Calculated properties

crystal; space group; case; lab value; theory; remark; result
SnSiS2Se2; C2, No. 5; (001) plane strained biaxially by +3%; -; GLLB-SC; -; calculated smallest direct gap 3.043 eV
FePbCaSrO6; F-43m, No. 216; -; -; MS2; doubtful; "density of states within about 0.2 eV of the Fermi level 0.101 states/eV per atom; spin polarisation near the Fermi level -15.65 %"
NbTaLi2O6; C2, No. 5; ε_[010] = +1%, uniaxial; -; GLLB-SC; -; calculated smallest direct gap 6.413 eV
Ti3Pt3Ge2Si; C222; -; -; DFT-PBE; -; formation energy -0.9 eV/atom
ZnCu6Mg; P4/mmm, No. 123; (110) plane strained biaxially by +1.6%; -; DFT-r2SCAN; -; "lattice constant a 3.693 Å; lattice constant c 7.452 Å; density 7.698 g/cm³; mean distance to the nearest neighbour 2.575 Å; shortest distance from Cu to its first shell of neighbours 2.575 Å; longest distance from Cu to its first shell of neighbours 2.668 Å"
W2TiN3; I4/mmm, No. 139; -; -; DFT-PBEsol; -; volume 10 Å³/atom
Pd5PtFe6; P4/mmm, No. 123; -; -; DFT-PBE; -; "density of states within about 0.4 eV of the Fermi level 0.773 states/eV per atom; spin polarisation near the Fermi level -57.89 %; largest spin moment on one atom 2.947 μB"
Zn7HgSeTe7; Pm, No. 6; ε_[001] = -2%, uniaxial; -; DFT-r2SCAN; -; "lattice constant a 7.512 Å; lattice constant b 4.337 Å; lattice constant c 13.92 Å; density 5.971 g/cm³; mean distance to the nearest neighbour 2.608 Å; shortest distance from Te to its first shell of neighbours 2.613 Å"
MoSSe; P-3m1, No. 164; -; MoSSe (Janus 1H monolayer, P3m1): optical gap 1.75 eV (monolayer, 77 K, photoluminescence); DFT-PBE; -; calculated band gap 0.6 eV
InScYN3; P3m1, No. 156; -; -; PET-OMAD-S (machine-learned potential); -; volume 13 Å³/atom
CuNa2P; Cmcm, No. 63; ε_[100] = -1.2%, uniaxial; unstrained CuNa2P (Cmcm): volume 20.05 Å³/atom (diffraction); PET-MAD-S 1.6 (machine-learned potential); -; volume 19 Å³/atom
Nb3Zr2C2N3; R3m, No. 160; pressurized to 6 GPa; -; DFT (LDA); -; calculated band gap 0.0 eV